First-principles data

| formula | symmetry | case | theory | remark | result | lab value |
|---|---|---|---|---|---|---|
| monoclinic KZnSbBr₂Cl₄ | C2, no. 5 | - | DFT-PBEsol | - | harmonic average of the effective mass of holes over crystal directions 2.744 m₀; Voigt–Reuss–Hill shear modulus 5.35 GPa; Young's modulus (Voigt–Reuss–Hill average) 14.42 GPa; Hill-averaged Poisson ratio 0.347; longitudinal sound velocity vl (polycrystalline) 2.665 km/s | - |
| monoclinic Cd₂Zn₂TeS₃ | Cm, no. 8 | - | rMS-RPBEl | - | harmonic average of the effective mass of holes over crystal directions 0.296 m₀ | - |
| monoclinic Ba₂SiO₄ | P2₁/m, no. 11 | -3.6% (100) biaxial strain, out-of-plane dimension fixed | DFT-r2SCAN | doubtful | harmonic average of the effective mass of holes over crystal directions 5.698 m₀ | - |
| trigonal Ba₂AlGaSn₂H₂ | P3m1, no. 156 | ε = +2.25% along [0001], all other strain components zero | DFT-PBEsol | - | harmonic average of the effective mass of holes over crystal directions 0.170 m₀; total energy per atom referenced to zero strain 1.488 meV/atom; uniaxial stress (tension positive) 1.062 GPa | - |
| trigonal SnGe₂O₆ | P-31m, no. 162 | - | DFT (LDA) | doubtful | harmonic average of the effective mass of holes over crystal directions 1.951 m₀ | - |
| CaB2O4 | Cccm | - | vdW-DF-cx | doubtful | harmonic average of the effective mass of holes over crystal directions 2.250 m₀ | - |
| orthorhombic W₃MoS₈ | Imm2, no. 44 | pressure: 8 GPa | optB86b-vdW | - | harmonic average of the effective mass of holes over crystal directions 0.538 m₀ | - |
| orthorhombic ScBN₂ | Pmma, no. 51 | - | DFT-r2SCAN | - | harmonic average of the effective mass of holes over crystal directions 0.597 m₀ | - |
| triclinic C₄H₆O₂Te₂ | P-1, no. 2 | - | r2SCAN+D3(BJ) | - | harmonic average of the effective mass of holes over crystal directions 1.445 m₀ | - |
| tetragonal GaAl₄Sb₂As₃ | I-4m2, no. 119 | - | r2SCAN+D3(BJ) | - | harmonic average of the effective mass of holes over crystal directions 0.232 m₀ | - |
| delafossite CuAlO₂ | R-3m, no. 166 | ε = +2% along [0001], all other strain components zero | LAK | doubtful | harmonic average of the effective mass of holes over crystal directions 2.243 m₀ | unstrained CuAlO2 (delafossite 3R, R-3m): hole mass = 0.6 m_e (single crystal, in the basal plane, 300 K, ARPES) |
| tetragonal YAgSe₂ | P-42₁m, no. 113 | - | DFT-r2SCAN | - | harmonic average of the effective mass of holes over crystal directions 0.556 m₀ | - |